## orthorhombic Pb₂ZrSnO₆ (Amm2, orthorhombic)
DFT-PBE results
V/N: 14.7 Å³/atom

## orthorhombic CaBr₂, +2.4% biaxial strain in the (100) plane
DFT-PBEsol results
V/N: 32.6 Å³/atom
experiment: unstrained CaBr2 (Pnnm): volume 32.74 Å³/atom (diffraction)

## monoclinic ordered Mg₀.₂₅Cd₀.₂₅Zn₀.₅O (Pm, monoclinic)
DFT-PBEsol results
V/N: 12.9 Å³/atom

## rhombohedral ordered Sc₀.₅In₀.₅N (R3̄m, rhombohedral)
rev-vdW-DF2 results
V/N: 12.2 Å³/atom

## zeta′-Au₅Sn, +2% uniaxial strain along [11-20]
MACE-MPA-0 (machine-learned potential) results
V/N: 19.0 Å³/atom
experiment: unstrained Au5Sn (R32): volume 17.88 Å³/atom (diffraction)

## trigonal ordered Si₀.₅Ge₀.₅ (P3m1, trigonal)
GFN1-xTB (tight binding) results
V/N: 23.1 Å³/atom

## orthorhombic Sc₂ZrAs₂Se₂ (Pmmm, orthorhombic)
PET-OMat-S (machine-learned potential) results
V/N: 22.8 Å³/atom

## CdI2-type HfS₂, -1% biaxial strain in the (0001) plane
PBE+D3(BJ) results
V/N: 21.2 Å³/atom

## monoclinic ordered Cd₀.₆₂₅Zn₀.₃₇₅S (Cm, monoclinic)
DFT-PBE results
V/N: 23.7 Å³/atom

## HfCl4 (P2/c)
PET-OMAD-S+D3(BJ) (machine-learned potential) results
V/N: 25.4 Å³/atom
experiment: volume 27.35 Å³/atom (diffraction)

## tetragonal Mg₃HfSn₂O₉ (P4/mmm, tetragonal)
DFT-PBEsol results
V/N: 12.8 Å³/atom

## B2 W₀.₅Mo₀.₅
DFT-r2SCAN results
V/N: 15.8 Å³/atom

## cubic Laves phase TiCo₂, +1.5% uniaxial strain along [001]
DFT-PBEsol results
V/N: 11.8 Å³/atom
experiment: unstrained TiCo2 (Fd-3m): volume 12.55 Å³/atom (diffraction)

## orthorhombic Hf₄CN₂ (Cmme, orthorhombic), at 10 GPa
PW91 results
V/N: 13.2 Å³/atom

## MgSnN2 (R3m), at 2.5 GPa
PET-OMAD-S (machine-learned potential) results
V/N: 13.8 Å³/atom

## Al2PAs (Cm), +1.6% biaxial strain in the (001) plane
DFT-PBE results
V/N: 22.7 Å³/atom